Computed values

SevenNet-0 (machine-learned potential) predicts that the lanthanum yttrium copper silicide LaYCu₂Si₂ [P3̄m1, No. 164] has a formation energy from the elements of -0.67 eV atom⁻¹.
optB88-vdW predicts that InGaCdO4 [R3m] has a calculated direct band gap of 0.526 eV.
DFT-PBEsol predicts that TiC [P63/mmc] (at 6 GPa) has a mean density of states in a window of roughly ±0.2 eV centred on E_F of 0.254 states/eV per atom and a Fermi-surface average of v_F of 4.401 10⁵ m/s.
PET-OMat-S (machine-learned potential) predicts that intermetallic Ta₂CoMo₆ [C2/m, No. 12] has a lowest zone-center optical phonon frequency (negative if imaginary) of 118.8 cm-1.
DFT-PBEsol predicts that SnTaO3 [C2] (+0.8% biaxial strain in the (100) plane) has a V/N of 16.8 Å³/atom. In experiments on unstrained SnTaO3 (Pm-3m), the volume is 11.68 Å³/atom (diffraction).
DFT-r2SCAN gives the calcium tin niobium oxide CaSnNb₂O₈ [I4̄m2, No. 119] a m_e* of 0.93 m0.
DFT-r2SCAN predicts that intermetallic TaNb₅W₄Co₂ [I4mm, No. 107] (lattice parameters set to TaNb₅W₄Mo₂ values) has a mean density of states in a window of roughly ±0.4 eV centred on E_F of 0.737 states/eV per atom, a spin polarisation of the electronic states near the Fermi level of 22.03 % and a largest single-site spin moment (m_max) of 1.707 μB.
RPA@r2SCAN predicts that the chromium nitride Cr₃N₂ [R3̄c, No. 167] (remark: doubtful: it includes the strain energy of another functional's geometry) has a formation energy from the elements of -0.39 eV atom⁻¹.
DFT-PBEsol gives Ag₂SiSe₃ [Cc, No. 9] (remark: doubtful) a hole conductivity effective mass (directional harmonic mean) of 0.941 m0.
r2SCAN+rVV10 predicts that Pb₄Cd₂O₄BrCl₃ [P1, No. 1] (biaxial ε_∥ = -0.75%, (010) plane) has a calculated VBM–CBM gap of 2.70 eV.
optB88-vdW gives CsRb3S2 [P-4m2] a hole conductivity effective mass (directional harmonic mean) of 2.143 m0.
B3LYP gives Ge₅C₃ [P4̄3m, No. 215] a calculated direct band gap of 0.677 eV.
DFT-r2SCAN predicts that Cs2RuCl5Br [I4mm] (-1.5% uniaxial strain along [100]) has a cell parameter along the c axis of 10.34 angstrom, a density of 3.747 g/cm³, a mean nearest-neighbour distance of 2.646 angstrom, a smallest first-neighbour distance of chlorine of 2.338 angstrom, a maximum first-shell bond length around chlorine of 2.361 angstrom and a mean lateral strain ε_lat of 0.402 %.
GAM predicts that CrHfCN [I4̄m2, No. 119] has a mean density of states in a window of roughly ±0.4 eV centred on E_F of 0.344 states/eV per atom, a spin polarisation of the electronic states near the Fermi level of 57.52 % and a largest single-site spin moment (m_max) of 2.973 μB.
PET-OMAD-S (machine-learned potential) gives AuAsTe [C2/c, No. 15] (remark: doubtful: it relaxed to a cell whose proportions differ from the given one's by over 8%) a formation energy from the elements of -0.04 eV atom⁻¹.
rev-vdW-DF2 predicts that SnSeTe [P3̄m1, No. 164] has a mean density of states in a window of roughly ±0.4 eV centred on E_F of 0.509 states/eV per atom.
DFT-r2SCAN gives Ta2Si2CGe3 [Cmm2] a density of 7.725 g/cm³, a mean nearest-neighbour distance of 2.178 angstrom, an a-axis lattice constant of 5.297 angstrom, a unit cell dimension b of 8.063 angstrom, a cell parameter along the c axis of 6.521 angstrom and a mean bond length between the Ta site and its 4 nearest neighbours of 2.576 angstrom.
LDA (VWN) predicts that hawleyite (CdS) (+0.75% shear, axes [110] and [001]) has a hole conductivity effective mass (directional harmonic mean) of 0.234 m0. Experimentally, unstrained CdS (P63mc) has a hole mass of 0.8 m_e (300 K).
HSE03 gives AgCuAlInSe4 [I-4] a V/N of 24.9 Å³/atom.
SevenNet-0 (machine-learned potential) predicts that Hf4Pt3Pd [Pm] has a bulk modulus of 158 GPa.
rev-vdW-DF2 gives GaAlBi2 [P63mc] a V/N of 30.1 Å³/atom.
MACE-MPA-0 (machine-learned potential) predicts that the gold aluminum selenide AuAlSe₂ [I4̄2d, No. 122] has a V/N of 24.9 Å³/atom.
HSE12 gives the copper tin oxide CuSnO₂ [C2/m, No. 12] (biaxial ε_∥ = -1.5%, (010) plane) a largest single-site spin moment (m_max) of 0.740 μB.
DFT-PBEsol predicts that the lanthanum manganese oxide La₂Mn₂O₅ [Pbam, No. 55] has a net magnetization of 0.76 μB per atom.
DFT-HSE06 predicts that the tin selenide Sn₄Se₅ [I4/m, No. 87] (+1.5% shear, axes [100] and [001]) has a mean density of states in a window of roughly ±0.2 eV centred on E_F of 0.390 states/eV per atom.
HISS gives the copper cadmium germanide Cu₉Cd₂Ge [P4/mmm, No. 123] a V/N of 13.5 Å³/atom.
HLE16 predicts that Sr₂CoN₂O₈ [C2/m, No. 12] (pressure: 4 GPa) has a largest single-site spin moment (m_max) of 2.522 μB.
PET-OMat-S (machine-learned potential) gives the cesium manganese bismuth chloride CsMnBiCl₆ [P312, No. 149] a bulk modulus of 14 GPa.
HSE06+D3 gives W₂MoSe₃STe₂ [P1, No. 1] (ordered Cm structure with 42% unlike-atom pairs) an a-axis lattice constant of 17.23 angstrom, a unit cell dimension b of 3.321 angstrom, a cell parameter along the c axis of 6.992 angstrom, a density of 8.547 g/cm³ and a mean nearest-neighbour distance of 2.514 angstrom.
DFT-r2SCAN gives Ba4ZrAgO8 [Cmmm] a mean density of states in a window of roughly ±0.4 eV centred on E_F of 0.154 states/eV per atom.
MACE-MPA-0 (machine-learned potential) predicts that Zr₂MnIr₂RuAl₂ [P4̄m2, No. 115] has a Voigt–Reuss–Hill shear modulus of 77.61 GPa, a Young's modulus (Voigt–Reuss–Hill average) of 204.1 GPa, a stiffness matrix element C11 of 304.0 GPa, a stiffness matrix element C12 of 97.62 GPa, a stiffness matrix element C13 of 150.6 GPa and a stiffness matrix element C33 of 249.9 GPa.
DFT-PBEsol gives the barium platinum palladium antimonide Ba₂Pt₂Pd₂Sb₃ [I4̄m2, No. 119] a mean density of states in a window of roughly ±0.2 eV centred on E_F of 0.417 states/eV per atom, a Voigt–Reuss–Hill shear modulus of 29.77 GPa, a Young's modulus (Voigt–Reuss–Hill average) of 80.06 GPa, a stiffness matrix element C11 of 122.5 GPa, a stiffness matrix element C12 of 53.10 GPa and a stiffness matrix element C13 of 72.11 GPa.